compound & space group & case & experiment & method & volume per atom [Å^3/atom] \\
\hline
tetragonal Nb4O5 & I4/m & - & Nb4O5 (P42/nmc): volume 11.83 Å³/atom (diffraction) & MACE-MPA-0 (machine-learned potential) & 11.3 \\
hexagonal CePd2Zn3 & P6/mmm & - & - & r2SCAN & 17.5 \\
LuScTa2N4O2 & Fmm2 & - & - & r2SCAN & 12.0 \\
Zr2InN & P63/mmc & -0.5% uniaxial strain along [0001] & - & CHGNet 0.3.0 (machine-learned potential) & 17.9 \\